Li2GaAlO4 [Pc], +2% biaxial strain in the (001) plane / PBEsol / volume 10.7 Å^3/atom
Al6 Cu1 Ir1 [P-6m2, #187], at 6 GPa / RPBE / volume 15.2 Å^3/atom
ordered Sn0.25Si0.75 [P3m1, #156], at 6 GPa / GFN1-xTB (tight binding) / volume 22.6 Å^3/atom
HfMoN2 [P4/mmm] / PBE / volume 10.9 Å^3/atom
Cu1 In1 Li1 S3 [Imm2, #44], at 4.5 GPa / PBEsol / volume 17.4 Å^3/atom
cubic BaBiO3 [Fm-3m] / MACE-MPA-0 (machine-learned potential) (remark: doubtful: this method may have relaxed the cell to another structure than the given one) / volume 17.3 Å^3/atom [measured: volume 16.90 Å³/atom (diffraction)]
Bi2 Fe1 O6 Ru1 [R3, #146], -0.5% biaxial strain in the (0001) plane / MACE-MPA-0 (machine-learned potential) / volume 12.9 Å^3/atom
Al1 In2 N5 Y2 [R-3m, #166] / PBEsol / volume 12.4 Å^3/atom
As4 Fe3 Ni1 [Pm, #6] / PBEsol / volume 13.1 Å^3/atom
Al1 Sb1 V6 [Pm-3, #200] / PBE / volume 14.6 Å^3/atom
O9 Tl1 W3 [P6mm, #183] / PET-OMat-S (machine-learned potential) / volume 14.7 Å^3/atom
InN [P63/mmc] / PBEsol / volume 13.0 Å^3/atom [measured: InN (P63mc): volume 15.39 Å³/atom (diffraction)]
ordered In0.75Sc0.25N [Pm, #6] / LDA / volume 14.9 Å^3/atom
MoWP2Cl2 [P-6m2] / PBE+D3(BJ) / volume 17.0 Å^3/atom
ordered CdSe0.2Te0.8 [R3m, #160], -0.8% biaxial strain in the (0001) plane / bond-order (force field) / volume 32.3 Å^3/atom
ordered In0.5Ga0.5P [P3m1, #156] / GFN1-xTB (tight binding) / volume 24.1 Å^3/atom
C1 Si5 Sn2 [Cmm2, #35], at 3 GPa / PBE+D3 / volume 20.0 Å^3/atom
La1 Lu1 O6 Y2 [P3m1, #156], -0.75% biaxial strain in the (0001) plane / MACE-MPA-0 (machine-learned potential) / volume 14.1 Å^3/atom
ordered Sc0.8In0.2N [R-3m, #166], +1.5% biaxial strain in the (0001) plane / PET-OMAD-S (machine-learned potential) / volume 11.7 Å^3/atom
ordered Sb2Se0.5Te2.5 [C2/m, #12], -1% uniaxial strain along [100] / PET-OMAD-S (machine-learned potential) / volume 30.4 Å^3/atom
WO3 [P-421m] / LDA / volume 13.7 Å^3/atom [measured: WO3 (P21/c): volume 13.24 Å³/atom (diffraction)]
Cs2SrV4O12 [P4/mmm] / r2SCAN / volume 18.6 Å^3/atom [measured: volume 18.41 Å³/atom (diffraction)]
Bi1 Ge1 Sb1 Te4 [R3m, #160] / rev-vdW-DF2 / volume 31.7 Å^3/atom
ordered ZnSe0.6Te0.4 [Imm2, #44], +1% uniaxial strain along [001] / Stillinger-Weber (force field) / volume 25.1 Å^3/atom
ordered InP0.6As0.4 [R3m, #160] / GFN1-xTB (tight binding) / volume 27.1 Å^3/atom
CuGaO2 [P3m1] / PBE+D3 / volume 12.3 Å^3/atom [measured: CuGaO2 (R-3m): volume 11.32 Å³/atom (diffraction)]
Ge5Si11 [Pm] / r2SCAN / volume 20.9 Å^3/atom
ordered Bi2S1.5Te1.5 [Cm, #8], +2.4% biaxial strain in the (100) plane / PET-OMat-S+D3(BJ) (machine-learned potential) / volume 29.8 Å^3/atom
Hf2 In1 O6 Rb1 [I-42m, #121], at 4 GPa / PBE / volume 13.1 Å^3/atom
MgZr2N3Cl [P4/mmm] / r2SCAN / volume 13.8 Å^3/atom
rutile (titanium dioxide) / PBE / volume 10.7 Å^3/atom [measured: volume 10.41 Å³/atom (diffraction)]
cubic lanthanum ferrite [Pm-3m, #221], at 5 GPa / PBEsol+U (remark: doubtful) / volume 11.5 Å^3/atom [measured: LaFeO3 (Pnma) at ambient pressure: volume 12.11 Å³/atom (diffraction)]